According to HSE06, orthorhombic Mo3Ir2Cu3 (space group Amm2) (remark: doubtful: it includes the strain energy of another functional's geometry) has a formation energy of 0.2 eV atom⁻¹.

According to PBEsol, tetragonal TaNb2Mo5 (space group I4/mmm) has an electronic density of states near the Fermi level (within about 0.2 eV) of 0.507 states/eV per atom, an isotropic shear modulus μ (Hill approximation) of 101.9 GPa, a Young's modulus (Voigt–Reuss–Hill average) of 268.8 GPa, an elastic stiffness constant C11 of 436.4 GPa, an elastic stiffness constant C12 of 150.9 GPa and an elastic stiffness constant C13 of 151.5 GPa.

At the r²SCAN-L level, rhombohedral La2FeZnO6 (space group R-3) (pressurized to 10 GPa) shows a computed electronic band gap of 0.4 eV.

At the HSE06 level, hexagonal ZrCuIn (space group P6_3/mmc) (constrained to the ZrAuIn lattice) shows a computed electronic band gap of 0.0 eV.

According to PBEsol, trigonal Pb2CGe (space group P3m1) has a K_0 of 56 GPa.

At the SevenNet-l3i5 (machine-learned potential) level, trigonal La2GdPb9 (space group P-3m1) shows an isotropic shear modulus μ (Hill approximation) of 8.89 GPa, a Young's modulus (Voigt–Reuss–Hill average) of 25.06 GPa, a max. Γ phonon freq. (computed cell) of 100.4 cm-1, an energy relative to the composition-weighted average of GdPb3 and LaPb3 in their Pm-3m forms of -0.514 meV per atom, a Voigt-Reuss-Hill Poisson ratio ν_VRH of 0.410 and a v_L (polycrystal) of 2.356 km s⁻¹.

According to HISS, cubic Ca6ZrSe8 (space group Fm-3m) (biaxially strained by -2.4% in the (111) plane) has a computed direct gap E_g,dir of 2.766 eV.

At the HSE06 level, tetragonal Sr2FeO2F2 (space group I4/mmm) shows an average volume per atom of 15 Å³ per atom.

At the r²SCAN+D3(BJ)-ATM level, Y2ZnGeN4 (space group I-4) shows an effective mass of electrons of 0.43 m0.

At the PET-OMat-S (machine-learned potential) level, Heusler GdPd2In (biaxially strained by +2% in the (001) plane, cell otherwise fixed) shows a wavenumber of the lowest-lying optical phonon at the Brillouin zone centre (negative if imaginary) of 35.41 cm-1.

According to r²SCAN+rVV10, monoclinic Hf3Fe2CoPt6 (space group C2/m) has a magnetic moment of 0.4 Bohr magnetons per atom.

According to AM05, rhombohedral LiScAlBiO6 (space group R3) (uniaxial strain ε = +3% along [1-100]) has a computed direct gap E_g,dir of 0.816 eV.

At the HSE06 level, tetragonal LiO (space group P4_2/mnm) shows a computed electronic band gap of 5.5 eV. In the lab, LiO (P63/mmc) shows an optical gap of 3.0 eV (powder, 295 K, UV/Vis diffuse reflectance).

At the SevenNet-l3i5 (machine-learned potential) level, In5Al2As4P3 (space group R3m) shows a formation energy of -0.3 eV atom⁻¹.

According to PBEsol, orthorhombic V2PdSi2 (space group Immm) has an average volume per atom of 13 Å³ per atom.

According to HISS, cubic Cu2In (space group Fd-3m) has an electronic density of states near the Fermi level (within about 0.2 eV) of 0.163 states/eV per atom.

According to SCAN0, ZnN6 (space group C2) has a computed electronic band gap of 6.0 eV.

According to SG4, tetragonal CsRbLi2S2 (space group P4mm) has a Debye temperature from elastic constants of 238.1 K.

At the PBEsol level, Lu2Tl2SSe3 (space group P3m1) shows a computed direct gap E_g,dir of 1.999 eV.

At the HISS level, WRhNi4 (space group F-43m) shows a computed electronic band gap of 0.0 eV.

At the r2SCAN level, ZrVMo (space group P3m1) shows a wavenumber of the lowest-lying optical phonon at the Brillouin zone centre (negative if imaginary) of 164.3 cm-1, a basal-plane resistivity due to electron-phonon scattering at room temperature of 42.89 uOhm cm, a phonon-limited resistivity along the c axis at room temperature of 23.54 uOhm cm, an EPC constant λ of 0.766 and an electron mean free path at room temperature of 2.826 nm.

According to MACE-MPA-0 (machine-learned potential), cubic CsLiSO4 (space group F-43m) has a v_L (polycrystal) of 4.530 km s⁻¹, a polycrystalline shear wave velocity of 2.500 km s⁻¹ and a Debye temperature from elastic constants of 318.6 K.

According to PBEsol, trigonal RbLiCdO2 (space group P3m1) has a formation energy of -1.3 eV atom⁻¹.

At the MACE-MPA-0 (machine-learned potential) level, monoclinic Ag2HgGeTeS3 (space group Cm) shows a polycrystalline shear wave velocity of 1.434 km s⁻¹ and a Debye temperature from elastic constants of 162.1 K.